Simulation summary

| formula | symmetry | system | functional | remark | result | expt. |
|---|---|---|---|---|---|---|
| AgHg2InS4 | I-42m, no. 121 | +3% axial strain along [001] at fixed cross-section | r2SCAN+SOC | - | calculated smallest direct gap 0.211 eV | - |
| Ru2Pt3Ag | P4/mmm | - | DFT (PBEsol) | - | elastic constant C33 338.5 GPa; elastic constant C44 109.4 GPa; Poisson's ratio (Hill average) 0.311; longitudinal speed of sound in a polycrystal 4.876 km/s; transverse speed of sound in a polycrystal 2.553 km/s; elastic Debye temperature 347.2 K | - |
| CaHg8Sr3 | Cm, no. 8 | - | PET-OMAD-S (machine-learned potential) | - | transverse speed of sound in a polycrystal 1.232 km/s; elastic Debye temperature 137.9 K | - |
| SbTe2Se3 | Pm | - | PET-OMAD-S (machine-learned potential) | - | bulk modulus 45 GPa | - |
| MoAl2Cu | P4/mmm | - | r2SCAN meta-GGA | doubtful | mean Fermi velocity 5.735 10⁵ m/s | - |
| AsGaInSb | P4mm, no. 99 | +1.5% (001) biaxial strain | r2SCAN meta-GGA | - | resistivity times mean free path, ρλ (in the basal plane) 12.19 10⁻¹⁶ Ω m²; resistivity times mean free path, ρλ (along c) 66.16 10⁻¹⁶ Ω m²; energy relative to the unstrained cell 3.612 meV/atom; mean in-plane stress, positive in tension 1.472 GPa | - |
| FScSe | C2/m, no. 12 | - | DFT-LDA | - | calculated smallest direct gap 1.556 eV | - |
| Al2As2InN | I-4m2, no. 119 | +2% (001) biaxial strain | HSE06 hybrid DFT | - | calculated smallest direct gap 0.601 eV | - |
| zinc-blende MgTe | - | -2.4% axial strain in the [001] direction | HSE06 hybrid DFT | - | calculated band gap 3.21 eV | unstrained MgTe (zincblende, F-43m): band gap 3.4 eV (direct, low temperature) |
| BeGa2N4Si | I-42m, no. 121 | - | DFT (PBEsol) | doubtful | electron effective mass 0.40 m_e | - |
| Fe3PbSn2 | Amm2, no. 38 | - | r2SCAN meta-GGA | - | volume 19.1 Å³/atom | - |
| infinite-layer CuO2Sr | - | +2.25% axial strain in the [100] direction | HSEsol | - | density of states within about 0.2 eV of the Fermi level 0.139 states/eV per atom; energy relative to the unstrained cell 3.766 meV/atom; uniaxial stress, positive in tension 4.117 GPa | - |
| CuCrSe2 | R3m | at 5 GPa | MACE-MPA-0 (machine-learned potential) | - | volume 18.4 Å³/atom | CuCrSe2 (R3m) at ambient pressure: volume 18.89 Å³/atom (diffraction) |
| S2Se3TeZn6 | P3m1, no. 156 | - | PET-OMat-S (machine-learned potential) | without LO-TO splitting | highest zone-center phonon 311 cm-1 | - |
| BiIn3O12Sb4 | P1, no. 1 | - | r2SCAN+D4 | - | electron effective mass 1.21 m_e | - |
| Pb3GeSn2 | P3m1 | - | WC | - | density of states within about 0.2 eV of the Fermi level 0.211 states/eV per atom | - |
| BrClI6Mg4 | Cm, no. 8 | - | CAM-B3LYP | - | calculated band gap 7.22 eV | - |
| CaCoH6Li | F-43m, no. 216 | +2% biaxial (110) strain at constant perpendicular cell length | DFT-LDA | - | energy relative to the unstrained cell 2.177 meV/atom; mean in-plane stress, positive in tension 2.378 GPa | - |
| B2CaHfO6 | R-3c, no. 167 | -1.2% (0001) biaxial strain | WC | - | calculated smallest direct gap 5.118 eV | - |
| Mg2Cd2Se2TeS | P1 | - | r2SCAN+D3(BJ) | - | formation energy -1.05 eV/atom | - |
| Bi2CaMg5N2 | I4/mmm, no. 139 | - | MVS | - | electron effective mass 0.18 m_e | - |
| ilmenite-type LiNbO3 | R-3, no. 148 | +1% (11-20) biaxial strain | HSE06 hybrid DFT | - | calculated smallest direct gap 5.582 eV; energy relative to the unstrained cell 0.991 meV/atom; mean in-plane stress, positive in tension 1.416 GPa | unstrained LiNbO3 (R3c): smallest direct gap 3.9 eV (single crystal, 298 K, direct transition) |
| Ta2Ru2RhCo3 | C2/m | - | HSE06 hybrid DFT | - | formation energy -0.05 eV/atom | - |
| BeHg2SSe2 | P3m1, no. 156 | - | PET-MAD-S 1.6 (machine-learned potential) | - | volume 24.1 Å³/atom | - |